formula	space group	system	functional	remark	result	measured
trigonal NbTaN₂	No. 156	-	rSCAN	-	density of states within about 0.2 eV of the Fermi level 0.231 states/eV per atom	-
rock-salt titanium nitride	-	+0.5% uniaxial strain along [110]	r2SCAN	-	density of states within about 0.2 eV of the Fermi level 0.415 states/eV per atom; mean Fermi velocity 7.169 10⁵ m/s; energy relative to the unstrained cell 0.302 meV/atom; uniaxial stress, positive in tension 2.303 GPa	-
orthorhombic TiHfGe₂	No. 51	-	optB88-vdW	-	density of states within about 0.2 eV of the Fermi level 0.450 states/eV per atom	-
hexagonal Ru₃YSi₂	No. 191	-1.5% biaxial strain in the (11-20) plane	PBEsol	-	density of states within about 0.2 eV of the Fermi level 0.871 states/eV per atom; energy relative to the unstrained cell 7.718 meV/atom; mean in-plane stress, positive in tension -5.495 GPa	-
orthorhombic NiRu₃	No. 71	at 3 GPa	LDA	-	density of states within about 0.2 eV of the Fermi level 1.099 states/eV per atom; mean Fermi velocity 3.506 10⁵ m/s	-
hexagonal Al₄Ag	No. 187	+2% biaxial strain in the (11-20) plane, other dimensions held	PBEsol	-	density of states within about 0.2 eV of the Fermi level 0.377 states/eV per atom; energy relative to the unstrained cell 6.912 meV/atom; mean in-plane stress, positive in tension 3.275 GPa	-
Nb4CN3	Pm-3m	on the lattice of Hf4CN3	PBEsol	-	density of states within about 0.2 eV of the Fermi level 0.528 states/eV per atom	-
Ru3Rh	Pm-3m	-	PBEsol+SOC	-	density of states within about 0.2 eV of the Fermi level 0.947 states/eV per atom; mean Fermi velocity 6.255 10⁵ m/s	-
TaCrSe₄	-	sheet	RPBE	-	density of states within about 0.2 eV of the Fermi level 0.311 states/eV per atom; spin polarisation near the Fermi level 6.34 %; largest spin moment on one atom 2.919 μB	-
MnFe2Pd3	P4/mmm	+4.5% shear strain between [001] and [100]	WC	-	density of states within about 0.2 eV of the Fermi level 0.730 states/eV per atom; spin polarisation near the Fermi level -60.53 %; largest spin moment on one atom 3.814 μB	-
trigonal NbWSSe₃	No. 156	-	PBE+D3(BJ)	-	density of states within about 0.2 eV of the Fermi level 0.492 states/eV per atom	-
rhombohedral SnHgN₂	No. 160	+1.2% uniaxial strain along [11-20]	revPBE	-	density of states within about 0.2 eV of the Fermi level 0.244 states/eV per atom; mean Fermi velocity 1.921 10⁵ m/s; energy relative to the unstrained cell 0.398 meV/atom; uniaxial stress, positive in tension 0.686 GPa	-
ThCr2Si2-type Pd₂LaAs₂	-	-	LDA	-	density of states within about 0.2 eV of the Fermi level 0.313 states/eV per atom	-
orthorhombic CdPbSSe	No. 25	-	PBEsol	-	density of states within about 0.2 eV of the Fermi level 0.106 states/eV per atom	-
cubic Hg₃Na	No. 221	-	PBEsol	-	density of states within about 0.2 eV of the Fermi level 0.317 states/eV per atom; shear modulus (Hill average) 8.92 GPa; Young's modulus (Hill average) 24.36 GPa; elastic constant C11 38.84 GPa; elastic constant C12 25.97 GPa; elastic constant C44 11.09 GPa	-
B1 chromium nitride	-	-	PBEsol	not the ground state	density of states within about 0.2 eV of the Fermi level 1.176 states/eV per atom; mean Fermi velocity 2.476 10⁵ m/s; spin polarisation near the Fermi level 57.90 %; largest spin moment on one atom 1.643 μB	ordered moment 2.4 μB (for Cr, in the orthorhombic phase below the Néel point, by neutron diffraction)
rhombohedral Pt₃SSe₅	No. 146	+1.5% biaxial strain in the (0001) plane	PBE+D3(BJ)	doubtful	density of states within about 0.2 eV of the Fermi level 0.210 states/eV per atom	-
SbGaPAs	Pmm2	-	LDA	-	density of states within about 0.2 eV of the Fermi level 0.467 states/eV per atom; mean Fermi velocity 5.497 10⁵ m/s	-
orthorhombic TaZrGe₂	No. 25	on the lattice of TiTaGe2	PBEsol	-	density of states within about 0.2 eV of the Fermi level 0.453 states/eV per atom; mean Fermi velocity 5.827 10⁵ m/s	-
Ti3Nb2N5	R-3m	at 12 GPa	PBEsol	-	density of states within about 0.2 eV of the Fermi level 0.387 states/eV per atom	-
monoclinic Ni₂Pd₂GeSi₃	No. 6	+1% biaxial strain in the (001) plane	PBEsol	-	density of states within about 0.2 eV of the Fermi level 0.288 states/eV per atom; energy relative to the unstrained cell 1.646 meV/atom; mean in-plane stress, positive in tension 2.066 GPa	-
L12 Rh₃V	-	+1.6% uniaxial strain along [001]	PBEsol	-	density of states within about 0.2 eV of the Fermi level 0.615 states/eV per atom; mean Fermi velocity 4.710 10⁵ m/s; energy relative to the unstrained cell 3.520 meV/atom; uniaxial stress, positive in tension 5.374 GPa	-
δ′-LiAl3	Pm-3m	+1.5% uniaxial strain along [111]	r2SCAN	-	density of states within about 0.2 eV of the Fermi level 0.294 states/eV per atom; mean Fermi velocity 12.50 10⁵ m/s; energy relative to the unstrained cell 0.902 meV/atom; uniaxial stress, positive in tension 1.480 GPa	-
NiAs-type CuSn	-	at 6 GPa	PBE	-	density of states within about 0.2 eV of the Fermi level 0.326 states/eV per atom; mean Fermi velocity 11.57 10⁵ m/s	-